DFT results

When the point defect Ge$_\text{In}$ (4-fold site) in Ca$_2$In$_2$O$_5$ (space group Ima2, No. 46) (on 1 of 8 sublattice sites) is calculated with PET-OMat-S (machine-learned potential), the ΔE$_{sub}$ is -0.21 eV.

When a (11$\bar{2}$0)-oriented surface of AuSbTe$_2$ (space group R3m, No. 160) (film thickness 4.2 Å) is calculated with PET-MAD-S 1.6 (machine-learned potential), the surface energy per unit area is 0.33 J/m².

When the (110) surface of ScInN2 (space group P4/mmm) (9.1 Å film) is calculated with PBEsol, the VBM depth below vacuum is 3.87 eV.

We ran PBEsol on a (101)-oriented surface of BaCr$_2$As$_2$ (space group I4/mmm, No. 139) (film thickness 11.5 Å) (remark: not the ground state) and found that its DOS within ~0.2 eV of E$_F$ is 0.760 states/eV per atom, its DOS spin polarization near E$_F$ is -6.11 % and its maximum spin magnetic moment on a single atom is 3.103 Bohr magnetons.

We ran PBE0@PBE on ordered In$_{0.5}$Ga$_{0.5}$Se (space group Cm, No. 8) and found that its calculated smallest direct gap is 1.715 eV.

We ran PBEsol on Na$_3$BaSr$_2$P$_3$ (space group Amm2, No. 38) and found that its formation enthalpy is -0.82 eV/atom.

We ran LDA on a (110)-oriented surface of hafnon (hafnium silicate) (film thickness 6.9 Å) and found that its VBM depth below vacuum is 8.14 eV.

We ran rVV10 on a 2D sheet of CdI2-type iron(II) bromide (2-layer-thick film) and found that its mean nearest-neighbour (NN) spacing is 2.639 Å, its vertical height h between the lowest and highest atoms is 9.234 Å and its average spacing between adjacent layers is 6.204 Å.

We ran r²SCAN+D3(BJ) on InGa$_5$Se$_6$ (space group Cm, No. 8) and found that its conduction-band effective mass is 0.14 m0.

We ran PET-MAD-S 1.6 (machine-learned potential) on a neutral C vacancy (site 2 of 3) in Ta3NbC4 (space group Pmmm) (32-atom cell, from the pure elements) and found that its formation energy is 0.55 eV.

We ran PBE on Bi at the Ir position (site 2 of 2) in RuIr3O8 (space group Cmmm) (substitution level 1/6) and found that its DOS within ~0.4 eV of E$_F$ is 0.527 states/eV per atom.

We ran PBEsol on a (100)-oriented surface of ordered Ge$_{0.5}$Si$_{0.5}$O$_2$ (space group Cmmm, No. 65) (film thickness 6.1 Å) and found that its surface energy per unit area is 1.00 J/m².

Measurements on Cu2WS4 (I-42m) find a band gap of 2.1 eV (powder, diffuse reflectance). When Cu2WS4 (space group P-42m) is calculated with HSE06, the calculated band gap is 2.11 eV.

Experimentally, HgTe (F-43m) has an electron affinity of 5.5 eV. When a (10$\bar{1}$0)-oriented surface of wurtzite mercury telluride (film thickness 12.0 Å) is calculated with revPBE, the E$_{vac}$ − E$_{CBM}$ is 4.29 eV.

When MnFe3Ni2 (space group P4/mmm) is calculated with LAK (remark: doubtful: it includes the strain energy of another functional's geometry), the formation enthalpy is 0.21 eV/atom.

We ran LDA on ordered Ti$_2$In$_{0.5}$Al$_{0.5}$C (space group P$\bar{6}$m2, No. 187) and found that its a is 3.050 Å and its lattice constant c is 13.69 Å.

When ordered Cd$_{0.6}$Zn$_{0.4}$S$_{0.6}$Se$_{0.4}$ (space group Cm, No. 8) is calculated with r2SCAN, the a is 7.066 Å, the unit cell dimension b is 4.080 Å and the lattice constant c is 17.01 Å.

We ran r2SCAN on a (11$\bar{2}$0)-oriented surface of ordered ZnS$_{0.25}$Se$_{0.75}$ (space group R3m, No. 160) (film thickness 7.9 Å) (remark: doubtful: it includes the strain energy of another functional's geometry) and found that its surface energy per unit area is 0.43 J/m².

When undoped CaF2 (Fm-3m) is measured, the optical gap is 11.11 eV (single crystal, synchrotron normal-incidence reflectance). We ran r²SCAN0+D4 on the point defect O$_\text{F}$ in calcium fluoride (space group Fm$\bar{3}$m, No. 225) (on 1 of 32 sublattice sites) and found that its calculated width of the largest electronic gap close to E$_F$ is 7.369 eV, its calculated E$_{gap}$ (HOMO-LUMO) is 0.000 eV, its net spin magnetic moment per cell is 1 Bohr magnetons and its maximum spin magnetic moment on a single atom is 0.911 Bohr magnetons.

Measurements on NiSi (Pnma) find a work function of 4.82 eV. We ran vdW-DF2 on a (110)-oriented surface of MnP-type nickel monosilicide (film thickness 4.2 Å) and found that its E$_{vac}$ − E$_F$ is 4.84 eV.

In the lab, SrZn2Sb2 (P-3m1) shows a band gap of 0.27 eV (polycrystal, thermal gap from the Seebeck maximum). When SrZn$_2$Sb$_2$ (space group P$\bar{3}$m1, No. 164) is calculated with r²SCAN+D4, the calculated band gap is 0.00 eV.

When the (100) surface of HfZrO4 (space group Pmmn) (3.6 Å film) is calculated with rev-vdW-DF2 (remark: doubtful: it includes the strain energy of another functional's geometry), the surface energy per unit area is 1.25 J/m².

Experiment gives undoped La2O3 (P-3m1) a band gap of 5.4 eV (single crystal, optical absorption edge). We ran HSE06@PBE on a neutral O vacancy (6-fold site) in hexagonal La2O3 (space group P-3m1) (30-atom cell) and found that its calculated width of the largest electronic gap close to E$_F$ is 3.956 eV and its calculated E$_{gap}$ (HOMO-LUMO) is 1.237 eV.

We ran PBEsol on a 2D sheet of ordered Al$_{0.25}$Ga$_{0.75}$Te$_{0.25}$Se$_{0.25}$S$_{0.5}$ and found that its average in-plane Young's modulus of the sheet is 70.47 N/m and its mixing enthalpy ΔH$_{mix}$ with respect to Ga$_4$TeSeS$_2$ and Al$_4$TeSeS$_2$ in the same 2D structure is -25.18 meV per atom.

When a (110)-oriented surface of ordered Mg$_{0.5}$Cd$_{0.5}$Te (space group I$\bar{4}$2d, No. 122) (film thickness 9.1 Å) is calculated with MACE-MPA-0 (machine-learned potential), the surface energy per unit area is 0.23 J/m².

When Bi substituting for Mo (next to 6 Se) in MoSSe (space group P-6m2) (1 in 8) is calculated with rev-vdW-DF2, the a is 3.282 Å, the lattice constant c is 12.84 Å, the average nearest-neighbor distance at the 6-coordinate dopant site is 2.806 Å and the per-atom volume change ΔV/V$_0$ is 4.474 %.

When the point defect V$_\text{In}^{0}$ in chalcopyrite silver indium selenide (supercell size: 32 atoms) is calculated with r2SCAN, the mean outward NN displacement Δr around the defect is -0.161 Å and the largest atomic shift in the host crystal is 0.238 Å.

We ran PBE on the (11-20) surface of MgCdS2 (space group P3m1) (10.2 Å film) and found that its E$_{vac}$ − E$_{CBM}$ is 3.92 eV.

When a 2D sheet of CdI2-type titanium ditelluride (5-layer-thick film) is calculated with LDA, the DOS within ~0.2 eV of E$_F$ is 0.506 states/eV per atom.

We ran TPSS on NbWS2Se2 (space group P-6m2) (remark: doubtful: it includes the strain energy of another functional's geometry) and found that its formation enthalpy is -0.77 eV/atom.

When hcp gold (space group P6$_3$/mmc, No. 194) is calculated with PBEsol (remark: doubtful), the DOS within ~0.4 eV of E$_F$ is 0.321 states/eV per atom.

When a neutral Ti-on-Al antisite (site 1 of 3) in TiAl2 (space group Cmmm) (36-atom cell) is calculated with PBE, the mean outward NN displacement Δr around the defect is -0.001 Å and the largest atomic shift in the host crystal is 0.056 Å.